Calculated properties

When Mg3In2O6 (R3m, rhombohedral) is calculated with LMBJ, the calculated smallest valence-to-conduction band gap at the same k-point is 3.578 eV.
We ran HSE06 on TaPt2Ni (I4/mmm, tetragonal) and found that its calculated VBM–CBM gap is 0.00 eV.
We ran r2SCAN+D3(BJ) on SiH2Br2 (C2/c, monoclinic) (remark: doubtful) and found that its CBM effective mass is 0.77 m₀.
When C2H8MgN2O4S2 (P21/c) (at 4 GPa) is calculated with HSE06+D3, the cell volume per atom is 10.2 Å^3/atom. When C2H8MgN2O4S2 (P21/c) at ambient pressure is measured, the volume is 12.83 Å³/atom (diffraction).
When Ir7Fe2 (P-31m, trigonal) is calculated with PBEsol (remark: not the ground state; without LO-TO splitting), the top zone-centre optical mode is 255 1/cm.
When Ti2CdI4 (C2/m, monoclinic) (+0.8% biaxial strain in the (001) plane) is calculated with r²SCAN, the elastic strain energy is 0.265 meV atom⁻¹ and the mean biaxial stress (tension positive) is 0.270 GPa.
When Hf4Ta4TeSe3 (I4mm) is calculated with HSE06+D3(BJ), the calculated VBM–CBM gap is 0.00 eV.
We ran r²SCAN on Sn5CdTe6 (C2/m) (+3% uniaxial strain along [010], other dimensions held) and found that its average nearest-neighbor distance ⟨d_NN⟩ is 3.140 angstrom, its shortest center-to-vertex distance in the Te coordination polyhedron is 3.071 angstrom and its d_max from Te to its first coordination shell is 3.247 angstrom.
We ran vdW-DF-C09 on TaZr2C (Cmmm, orthorhombic) and found that its DOS within ~0.2 eV of E_F is 0.570 states/eV per atom and its mean magnitude of the group velocity on the Fermi surface is 3.687 10⁵ m/s.
When MoSi2 (Cmcm, orthorhombic) is calculated with PBEsol, the DOS within ~0.2 eV of E_F is 0.390 states/eV per atom.
When K5CuAs2 (R-3m, rhombohedral) is calculated with MACE-MPA-0 (machine-learned potential), the bulk modulus K is 15 GPa.
We ran PBEsol on BaCaCu8Sb4 (C2/m, monoclinic) and found that its cell volume per atom is 19.4 Å^3/atom.